La2Mn3Cu9As7 (P-6): calculated and measured properties

Volume: calculated: DFT-r2SCAN 16.29 Å³/atom | lab: 16.37 Å³/atom (173 K, diffraction)